Computed values

PET-OMat-S (machine-learned potential) run on Cr4Mo [R-3m] (remark: without LO-TO splitting) finished: highest phonon wavenumber at q = 0 (without LO–TO splitting) = 290 cm⁻¹
MACE-MPA-0 (machine-learned potential) run on hexagonal Sc6AgTeSe [P-62m] (remark: without LO-TO splitting) finished: highest phonon wavenumber at q = 0 (without LO–TO splitting) = 227 cm⁻¹
PET-OMat-S (machine-learned potential) run on monoclinic Pb3CdSeTe3 [Cm], +3% biaxial strain parallel to (001) finished: elastic strain energy = 12.62 meV/atom, average in-plane stress (σxx + σyy)/2 (tensile > 0) = 0.782 GPa
evGW0@r²SCAN run on orthorhombic Cd2HgS3 (cadmium mercury sulfide) [Imm2] finished: calculated Eg (direct) = 1.502 eV
PBEsol run on tetragonal Ti2Rh8Zn3InGa2 [I4/mmm] finished: electronic density of states near the Fermi level (within about 0.4 eV) = 0.254 states/eV per atom
r²SCAN+SOC run on Ti6CoBi [Pm-3], at 6 GPa finished: V/N = 15.8 Å^3/atom
vdW-DF-cx run on monoclinic CoNi2Se4 (cobalt nickel selenide) [C2/m], under biaxial strain of +1% in the (010) plane, other dimensions fixed finished: electronic density of states near the Fermi level (within about 0.2 eV) = 0.670 states/eV per atom
PBEsol run on orthorhombic ZnAl2O4 (zinc aluminum oxide) [Cmcm] finished: bulk modulus K = 216 GPa; vs experiment: ZnAl2O4 (gahnite, Fd-3m): bulk modulus = 201.7 GPa (powder, isothermal, third-order Birch-Murnaghan, unusually high K' = 7.62)
evGW0@r²SCAN run on CaWO4 [I41/a], -3% uniaxial strain along [001] finished: calculated electronic band gap = 6.54 eV
vdW-DF-C09 run on rhombohedral Pt3Al4 intermetallic [R-3m], fixed Rh3Al4 cell finished: electronic density of states near the Fermi level (within about 0.2 eV) = 0.340 states/eV per atom
vdW-DF-cx run on CuZnO2 [P3m1], -2% uniaxial strain along [1-100] finished: electronic density of states near the Fermi level (within about 0.2 eV) = 0.682 states/eV per atom, average electron speed at the Fermi level = 2.166 10⁵ m/s, elastic strain energy = 0.793 meV/atom, uniaxial stress (tension positive) = -1.451 GPa
r2SCAN run on CrB2 [R-3m], -2.4% biaxial strain in the (10-10) plane finished: ε⊥ (normal to the (10-10) plane) = 1.034 %
r2SCAN run on HfWMn4 [F-43m], +3% uniaxial strain along [111] finished: elastic strain energy = 9.535 meV/atom, uniaxial stress (tension positive) = 7.574 GPa
HSE06+D3(BJ) run on triclinic C18H10Cl2O2S2 [P-1], uniaxial strain ∥ [100]: -2.4% finished: calculated electronic band gap = 2.00 eV; vs experiment: unstrained C18H10Cl2O2S2 (P-1): optical gap = 2.08 eV (295 K, optical spectroscopy)
r2SCAN run on orthorhombic BaSrB2F10 [Imm2] finished: formation enthalpy = -3.60 eV atom⁻¹
r²SCAN+rVV10 run on tetragonal ZrNiZnSi2 (zirconium nickel zinc silicide) [I-4m2] finished: electronic density of states near the Fermi level (within about 0.2 eV) = 0.253 states/eV per atom